Q: What does DFT-HSE06 give for B substituting for Ga in InGaZnO4 [R3m] (1 in 4)?
A: The calculated largest eigenvalue gap in the neighborhood of the Fermi level is 2.465 eV and the calculated HOMO-LUMO gap is 2.465 eV.
Experiment gives undoped InGaZnO4 (phase not stated) a band gap of 3.4 eV.

Task: estimate the MS-PBEl result for 4H-SnS2.
Answer: calculated largest eigenvalue gap in the neighborhood of the Fermi level 1.628 eV and calculated HOMO-LUMO gap 1.628 eV
Experimentally, it has a band gap of 2.22 eV (4-layer polytype, optical absorption).

Task: estimate the rVV10 result for ordered HfS1.5Se0.5 [P3m1, no. 156].
Answer: calculated largest eigenvalue gap in the neighborhood of the Fermi level 0.590 eV and calculated HOMO-LUMO gap 0.590 eV

Q: What does DFT-HSE06 give for zinc incorporated on the germanium sublattice (6-fold site) in CaGe2O5 [Pbam, no. 55] (1 of 8 replaced)?
A: The calculated largest eigenvalue gap in the neighborhood of the Fermi level is 2.748 eV, the calculated HOMO-LUMO gap is 0.526 eV, the total spin moment per cell is 2 μ_B and the maximum local spin moment is 0.477 μ_B.

Q: What does AM05 give for Ta substituting for In in chalcopyrite CuInS2 [I-42d] (1 in 8) (remark: doubtful: the moment doesn't fit the electron count, so bands are partly filled on this k-mesh)?
A: The calculated largest eigenvalue gap in the neighborhood of the Fermi level is 0.301 eV and the calculated HOMO-LUMO gap is 0.000 eV.
When undoped CuInS2 (chalcopyrite, I-42d) is measured, the band gap is 1.53 eV.

Q: What does DFT-PBEsol give for Zn3CdS2Te2 [Pm, no. 6]?
A: The calculated largest eigenvalue gap in the neighborhood of the Fermi level is 0.381 eV and the calculated HOMO-LUMO gap is 0.381 eV.

Q: What does ωB97X give for antimony incorporated on the magnesium sublattice in Zn2MgS2Se [Imm2, no. 44] (1 of 9 replaced) (remark: doubtful)?
A: The calculated largest eigenvalue gap in the neighborhood of the Fermi level is 5.295 eV.

Task: estimate the HSEsol result for Sr2H3B5O11 [C2].
Answer: calculated largest eigenvalue gap in the neighborhood of the Fermi level 7.188 eV and calculated HOMO-LUMO gap 7.188 eV

Q: What does r2SCAN+rVV10 give for lead incorporated on the lithium sublattice (6-fold site) in CoMgLi2F6 [R3, no. 146] (1 of 8 replaced)?
A: The calculated largest eigenvalue gap in the neighborhood of the Fermi level is 1.518 eV and the calculated HOMO-LUMO gap is 0.000 eV.

Q: What does DFT (LDA) give for Ag3K3Sb2 [R-3m, no. 166]?
A: The calculated largest eigenvalue gap in the neighborhood of the Fermi level is 1.161 eV and the calculated HOMO-LUMO gap is 1.161 eV.

Task: estimate the PBE0 result for a neutral vacant sulfur site (site 2 of 6) in ZnHgCd4S6 [P3m1, no. 156] (36-atom supercell).
Answer: calculated largest eigenvalue gap in the neighborhood of the Fermi level 1.986 eV and calculated HOMO-LUMO gap 1.986 eV

Q: What does HISS give for gallium incorporated on the indium sublattice in ordered In0.8Al0.2As [I-4, no. 82] (1 of 16 replaced)?
A: The calculated largest eigenvalue gap in the neighborhood of the Fermi level is 1.384 eV and the calculated HOMO-LUMO gap is 1.384 eV.

Q: What does SOGGA11-X give for strontium incorporated on the sodium sublattice in NaBC [P63/mmc, no. 194] (7.14% Sr doping)?
A: The calculated largest eigenvalue gap in the neighborhood of the Fermi level is 2.159 eV and the calculated HOMO-LUMO gap is 0.000 eV.

Q: What does revPBE0 give for selenium incorporated on the sulfur sublattice (site 2 of 2) in ordered Mg0.5Zn0.5S [Pna21, no. 33] (1 of 16 replaced)?
A: The calculated largest eigenvalue gap in the neighborhood of the Fermi level is 4.616 eV and the calculated HOMO-LUMO gap is 4.616 eV.

Task: estimate the mTASK result for a neutral selenium antisite on the sulfur site in Ag2RbPS2Se2 [C2, no. 5] (32-atom supercell).
Answer: calculated largest eigenvalue gap in the neighborhood of the Fermi level 1.914 eV and calculated HOMO-LUMO gap 1.914 eV

Q: What does ωB97X give for nickel incorporated on the zinc sublattice (site 2 of 2) in ordered Cd0.25Zn0.75O [Pmm2, no. 25] (1 of 12 replaced) (remark: doubtful)?
A: The calculated largest eigenvalue gap in the neighborhood of the Fermi level is 5.662 eV and the calculated HOMO-LUMO gap is 5.662 eV.
As measured, Cd0.25Zn0.75O (alloy, P63mc) has a band gap of 2.46 eV (film, near-band-edge luminescence).

Q: What does DFT-r2SCAN give for carbon incorporated on the silicon sublattice in wurtz-stannite ZnCu2SiS4 (1 of 4 replaced)?
A: The calculated largest eigenvalue gap in the neighborhood of the Fermi level is 1.476 eV and the calculated HOMO-LUMO gap is 1.476 eV.
When undoped ZnCu2SiS4 (orthorhombic, wurtzite-derived, Pmn21) is measured, the band gap is 3.04 eV.

Task: estimate the DFT-HSE06 result for phosphorus incorporated on the sulfur sublattice in InScS2 [P63/mmc, no. 194] (1 of 16 replaced) (remark: doubtful: the cells may differ in a second way, such as a distortion that only some of them made, so their differences needn't come from the stated change).
Answer: calculated largest eigenvalue gap in the neighborhood of the Fermi level 1.140 eV and calculated HOMO-LUMO gap 0.000 eV

Q: What does DFT-HSE06 give for palladium incorporated on the silicon sublattice in beta-cristobalite SiO2 [I-42d, no. 122] (1 of 16 replaced)?
A: The calculated largest eigenvalue gap in the neighborhood of the Fermi level is 2.894 eV, the calculated HOMO-LUMO gap is 2.538 eV, the total spin moment per cell is 2 μ_B and the maximum local spin moment is 0.842 μ_B.
As measured, undoped SiO2 (quartz, P3121) has a band gap of 9.0 eV (approximate).

Task: estimate the B1WC result for gallium incorporated on the lead sublattice (site 1 of 2) in SnHfPb2O6 [R3, no. 146] (1 of 6 replaced).
Answer: calculated largest eigenvalue gap in the neighborhood of the Fermi level 1.456 eV, calculated HOMO-LUMO gap 1.456 eV, total spin moment per cell 1 μ_B and maximum local spin moment 0.412 μ_B

Q: What does MS-B86bl give for an atomically thin sheet of MnS2?
A: The calculated largest eigenvalue gap in the neighborhood of the Fermi level is 0.445 eV and the calculated HOMO-LUMO gap is 0.445 eV.

Task: estimate the HISS result for bismuth incorporated on the calcium sublattice in WCaO4 [I41/a, no. 88] (12.5% Bi doping).
Answer: calculated largest eigenvalue gap in the neighborhood of the Fermi level 4.718 eV, calculated HOMO-LUMO gap 0.000 eV, total spin moment per cell 1 μ_B and maximum local spin moment 0.202 μ_B

Task: estimate the DFT-HSE06 result for a neutral interstitial lithium atom in Ge11Si [P31m, no. 157] (72-atom supercell).
Answer: calculated largest eigenvalue gap in the neighborhood of the Fermi level 0.553 eV and calculated HOMO-LUMO gap 0.000 eV

Task: estimate the DFT-PBEsol result for indium incorporated on the germanium sublattice in Ba2GeAs2 [P21/c, no. 14] (1 of 8 replaced).
Answer: calculated largest eigenvalue gap in the neighborhood of the Fermi level 0.376 eV and calculated HOMO-LUMO gap 0.000 eV

Q: What does HISS give for Cd4STe3 [Pmm2]?
A: The calculated largest eigenvalue gap in the neighborhood of the Fermi level is 1.662 eV and the calculated HOMO-LUMO gap is 1.662 eV.

Q: What does DFT-HSE06 give for mercury incorporated on the aluminum sublattice in chalcopyrite AlAgS2 [I-42d, no. 122] (1 of 8 replaced)?
A: The calculated largest eigenvalue gap in the neighborhood of the Fermi level is 2.464 eV, the calculated HOMO-LUMO gap is 0.000 eV, the total spin moment per cell is 1 μ_B and the maximum local spin moment is 0.113 μ_B.
As measured, undoped AlAgS2 (I-42d) has a band gap of 3.13 eV (single crystal, room-temperature gap).

Q: What does AK13 give for AlGaIn5P7 [R3m, no. 160]?
A: The calculated largest eigenvalue gap in the neighborhood of the Fermi level is 1.498 eV and the calculated HOMO-LUMO gap is 1.498 eV.

Q: What does LMBJ give for tellurium incorporated on the gallium sublattice in hexagonal GaYO3 [P63cm, no. 185] (1 of 6 replaced) (remark: doubtful)?
A: The calculated largest eigenvalue gap in the neighborhood of the Fermi level is 0.906 eV.

Q: What does DD-r2SCANH give for a neutral vacant oxygen site in ZnO [Pm-3n, no. 223] (24-atom supercell)?
A: The calculated largest eigenvalue gap in the neighborhood of the Fermi level is 3.715 eV and the calculated HOMO-LUMO gap is 3.715 eV.
In the lab, undoped ZnO (wurtzite, P63mc) shows a band gap of 3.37 eV.

Task: estimate the HSE03 result for a neutral interstitial lithium atom in PtCa6O8 [Fm-3m, no. 225] (30-atom supercell) (remark: doubtful).
Answer: calculated largest eigenvalue gap in the neighborhood of the Fermi level 1.651 eV

Task: estimate the TASK result for ordered In0.5Ga0.5N [Amm2, no. 38].
Answer: calculated largest eigenvalue gap in the neighborhood of the Fermi level 1.216 eV and calculated HOMO-LUMO gap 1.216 eV
Experimentally, In0.5Ga0.5N (alloy, wurtzite, P63mc) has a band gap of 1.75 eV (film, 295 K, optical absorption).

Task: estimate the HSE03 result for TiCrAgS4 [P2/m, no. 10].
Answer: calculated largest eigenvalue gap in the neighborhood of the Fermi level 0.786 eV, calculated HOMO-LUMO gap 0.786 eV and maximum local spin moment 2.918 μ_B